Calculated properties

crystal	space group	system	method	computed energy band gap [eV]	expt.
(10-10)-oriented hexagonal Sc₆PtTe₂ surface	P-62m	thickness t = 6.7 Å	HSE12	0.0	-
(010)-oriented monoclinic strontium metatantalate surface	C2/m	thickness t = 5.8 Å	HSEsol	5.4	bulk SrTa2O6 (orthorhombic, Pnma): band gap = 4.4 eV
(100)-oriented orthorhombic Cu₂SiS₃ surface	Imm2	thickness t = 10.9 Å	DFT-HSE06	1.8	bulk Cu2SiS3 (phase not stated): band gap = 2.56 eV
La2MnNiO6	P21/c	(010) surface, 10.8 Å film	HSEsol	2.4	bulk La2MnNiO6 (monoclinic B-site ordered double perovskite, P21/c): band gap = 1.42 eV (ceramic, UV-visible absorption)
(001)-oriented orthorhombic KAs surface	P2₁2₁2₁	thickness t = 5.8 Å	HISS	1.5	-
In3Ga2P5	Imm2	(100) surface, 8.0 Å film	DFT-HSE06	1.9	-
ZrNi5B2	Immm	(100) surface, 5.1 Å film	DFT-HSE06	0.0	-
CaZnIn	P-62m	-	DFT-HSE06	0.0	-
tetragonal HfPdCu	P4/mmm	-	OFR2	0.0	-
(010)-oriented monoclinic Y₅HfN₆ surface	C2/m	thickness t = 10.1 Å	DFT-HSE06	0.0	-
rhombohedral Pu₂ZnPd₃	R-3m	-	DFT-HSE06	0.0	-
Sc2SbTe	R3m	(11-20) surface, 4.0 Å film	DFT (LDA)	0.0	-